Pr2Co15Ga2 [No. 166] by DFT (PBE) => lattice constant a 8.461 Å, lattice constant c 12.31 Å
K2Na2H4SeS3 [No. 8] by DFT (r2SCAN) => lattice constant a 8.391 Å, lattice constant b 9.534 Å, lattice constant c 6.963 Å, density 1.993 g/cm³, mean distance to the nearest neighbour 1.865 Å, β of the conventional cell 114.8 °
Gd4FeGa6Ge6 [No. 229] by PBE+U => lattice constant a 8.669 Å
In2Ga5As7 [No. 1], +2.4% equibiaxial strain in (100) by DFT (r2SCAN) => lattice constant a 4.193 Å, lattice constant b 9.069 Å, lattice constant c 10.27 Å, density 5.205 g/cm³, mean distance to the nearest neighbour 2.494 Å, shortest distance from As to its first shell of neighbours 2.448 Å
Ag4VF7 [No. 8] by PBE+U => lattice constant a 11.82 Å, lattice constant b 6.892 Å, lattice constant c 6.839 Å, β of the conventional cell 124.8 °
tetragonal PbTiO3 [No. 99], +1% equibiaxial strain in (110) by DFT (PBE) => lattice constant a 3.849 Å, lattice constant c 4.802 Å, density 7.075 g/cm³, mean distance to the nearest neighbour 1.992 Å, shortest distance from O to its first shell of neighbours 1.738 Å, longest distance from O to its first shell of neighbours 1.996 Å [measured: unstrained PbTiO3 (macedonite, tetragonal, P4mm): density = 7.82 g/cm³ (natural mineral); unstrained PbTiO3 (tetragonal perovskite, P4mm): a = 3.903, c = 4.144 Å (298 K)]
ordered Sn0.25Ge0.75 [No. 187] by DFT (PBEsol) => lattice constant a 4.161 Å, lattice constant c 13.68 Å, density 5.452 g/cm³, mean distance to the nearest neighbour 2.493 Å
alpha-MoB, uniaxial [110] strain of +1% by DFT (PBEsol) => lattice constant a 3.118 Å, lattice constant c 16.85 Å, density 8.661 g/cm³, mean distance to the nearest neighbour 2.084 Å, shortest distance from Mo to its first shell of neighbours 2.300 Å, longest distance from Mo to its first shell of neighbours 2.486 Å [measured: unstrained MoB (MoB type, I41/amd): a = 3.11 Å; unstrained MoB (α, tetragonal, I41/amd): density = 8.77 g/cm³ (theoretical density)]
HfRhGe [No. 189], +0.75% equibiaxial strain in (0001) by DFT (r2SCAN) => lattice constant a 6.621 Å, lattice constant c 3.875 Å, density 11.99 g/cm³, mean distance to the nearest neighbour 2.612 Å, shortest distance from Ge to its first shell of neighbours 2.533 Å, longest distance from Ge to its first shell of neighbours 2.810 Å [measured: unstrained HfRhGe (P-62m): a = 6.591, c = 3.882 Å (X-ray powder diffraction)]
Sc3NTe3 [P-62m] by DFT (PBEsol) => lattice constant a 7.080 Å, lattice constant c 3.808 Å, density 5.341 g/cm³, mean distance to the nearest neighbour 2.418 Å
MnCoTi2O6 [No. 146] by DFT (PBEsol) => lattice constant a 4.986 Å, lattice constant c 13.88 Å, density 5.093 g/cm³, mean distance to the nearest neighbour 1.916 Å
Ta2NbC3 [No. 187], uniaxial [0001] strain of -1% by DFT (r2SCAN) (remark: doubtful: the k-mesh, or the interpolation on it, may be too coarse) => lattice constant a 3.720 Å, lattice constant c 13.07 Å, mean distance to the nearest neighbour 2.148 Å, shortest distance from C to its first shell of neighbours 2.148 Å, longest distance from C to its first shell of neighbours 2.185 Å
VCo2NiSi2 [Pmc21] by DFT (PBE) => lattice constant a 3.588 Å, lattice constant b 6.770 Å, lattice constant c 5.833 Å, density 6.650 g/cm³, mean distance to the nearest neighbour 2.302 Å, shortest distance from Co to its first shell of neighbours 2.203 Å
Sc2Ge2Te5 [No. 164], -3% equibiaxial strain in (0001) by rVV10 => lattice constant a 4.108 Å, lattice constant c 17.63 Å, density 5.628 g/cm³, mean distance to the nearest neighbour 2.928 Å, shortest distance from Ge to its first shell of neighbours 2.984 Å, longest distance from Ge to its first shell of neighbours 3.007 Å
WZrS3Se [No. 156], +1.2% equibiaxial strain in (0001) by r2SCAN+D3(BJ) => lattice constant a 3.433 Å, lattice constant c 12.40 Å, density 5.908 g/cm³, mean distance to the nearest neighbour 2.520 Å, shortest distance from Se to its first shell of neighbours 2.570 Å, longest distance from Se to its first shell of neighbours 2.570 Å
YHf2Zr [No. 187] by DFT (PBEsol) => lattice constant a 3.242 Å, lattice constant c 10.34 Å, density 9.476 g/cm³, mean distance to the nearest neighbour 3.128 Å, shortest distance from Y to its first shell of neighbours 3.242 Å, longest distance from Y to its first shell of neighbours 3.294 Å
GaAl2N2P [No. 4] by DFT (PBE) => lattice constant a 5.856 Å, lattice constant b 5.474 Å, lattice constant c 5.864 Å, density 3.707 g/cm³, mean distance to the nearest neighbour 2.003 Å, β of the conventional cell 119.5 °
Zr2Fe2AsI [No. 160], at a pressure of 5 GPa by DFT (PBE) => lattice constant a 4.175 Å, lattice constant c 20.60 Å, density 7.946 g/cm³, mean distance to the nearest neighbour 2.506 Å, shortest distance from I to its first shell of neighbours 2.568 Å, longest distance from I to its first shell of neighbours 2.587 Å
Y3Ge6N11 [No. 100], +0.5% equibiaxial strain in (001) by DFT (PBEsol) => lattice constant a 10.28 Å, lattice constant c 5.094 Å, density 5.281 g/cm³, mean distance to the nearest neighbour 1.903 Å, shortest distance from N to its first shell of neighbours 1.781 Å, longest distance from N to its first shell of neighbours 1.868 Å
Cu2InGaO4 [No. 51], uniaxial [001] strain of +1.5% by DFT (PBE) => lattice constant a 11.59 Å, lattice constant b 3.171 Å, lattice constant c 5.639 Å, density 6.019 g/cm³, mean distance to the nearest neighbour 1.923 Å, shortest distance from Cu to its first shell of neighbours 1.861 Å
InGa7Se4S4 [No. 8] by PBE+D3(BJ) => lattice constant a 32.36 Å, lattice constant b 3.707 Å, lattice constant c 6.428 Å, density 4.599 g/cm³, mean distance to the nearest neighbour 2.407 Å, β of the conventional cell 101.4 °
FeB-type ZrSi, -0.75% equibiaxial strain in (010) by DFT (PBE) => lattice constant a 6.965 Å, lattice constant b 3.826 Å, lattice constant c 5.282 Å, density 5.630 g/cm³, mean distance to the nearest neighbour 2.608 Å, shortest distance from Si to its first shell of neighbours 2.477 Å [measured: ZrSi (Pnma): a = 6.993, b = 3.784, c = 5.3 Å (powder, Debye-Scherrer XRD, on the paper's own axes); unstrained ZrSi (B27 orthorhombic, Pnma): density = 5.56 g/cm³]
ErCo2Cd3 [No. 63] by DFT (PBE) => lattice constant a 9.247 Å, lattice constant b 9.301 Å, lattice constant c 5.287 Å
Co3NiGeSi3 [R3], +2% biaxial strain in the (0001) plane by DFT (PBEsol) => lattice constant a 6.398 Å, lattice constant c 7.642 Å, density 7.214 g/cm³, mean distance to the nearest neighbour 2.325 Å, shortest distance from Co to its first shell of neighbours 2.314 Å, longest distance from Co to its first shell of neighbours 2.831 Å
MnGeO3 [R3c], at 2.5 GPa by DFT (r2SCAN) (remark: not the ground state) => lattice constant a 5.126 Å, lattice constant c 12.90 Å, density 5.956 g/cm³, mean distance to the nearest neighbour 1.914 Å, shortest distance from Ge to its first shell of neighbours 1.874 Å, longest distance from Ge to its first shell of neighbours 1.940 Å [measured: MnGeO3 (orthopyroxene (enstatite type), Pbca) at ambient pressure: density = 4.777 g/cm³ (X-ray lattice constants)]
stumpflite (PtSb), +2% equibiaxial strain in (11-20) by DFT (PBE) => lattice constant a 4.264 Å, lattice constant c 5.648 Å, density 12.11 g/cm³, mean distance to the nearest neighbour 2.807 Å, shortest distance from Sb to its first shell of neighbours 2.807 Å, longest distance from Sb to its first shell of neighbours 2.829 Å [measured: unstrained PtSb (NiAs type, P63/mmc): a = 4.13, c = 5.47 Å]
GdCo4B4 [No. 137], uniaxial [110] strain of +2.4% by DFT (PBE) => lattice constant a 5.060 Å, lattice constant c 6.975 Å, density 8.117 g/cm³, mean distance to the nearest neighbour 2.009 Å, shortest distance from Co to its first shell of neighbours 2.049 Å, longest distance from Co to its first shell of neighbours 2.133 Å [measured: unstrained GdCo4B4 (P42/nmc): a = 5.043, c = 7.049 Å (298 K)]
Sc5In2N7 [No. 12], -0.8% equibiaxial strain in (010) by DFT (PBEsol) => lattice constant a 13.83 Å, lattice constant b 3.221 Å, lattice constant c 7.726 Å, density 5.745 g/cm³, mean distance to the nearest neighbour 2.216 Å, shortest distance from Sc to its first shell of neighbours 2.200 Å
SnBiSbTe4, freestanding sheet by DFT (PBEsol) => lattice constant a 4.330 Å, mean distance to the nearest neighbour 3.059 Å, height between the outermost atoms 11.10 Å, shortest distance from Bi to its first shell of neighbours 3.035 Å, longest distance from Bi to its first shell of neighbours 3.237 Å
Ag2Mn3NbO8 [No. 12] by PBE+U => lattice constant a 10.37 Å, lattice constant b 6.590 Å, lattice constant c 6.436 Å, β of the conventional cell 124.9 °
InAlPBi [R3m] by DFT (PBEsol) => lattice constant a 4.322 Å, lattice constant c 21.09 Å, density 5.575 g/cm³, mean distance to the nearest neighbour 2.506 Å, shortest distance from P to its first shell of neighbours 2.360 Å, longest distance from P to its first shell of neighbours 2.613 Å
Ag6FeO4 [No. 186] by PBE+U => lattice constant a 8.551 Å, lattice constant c 5.299 Å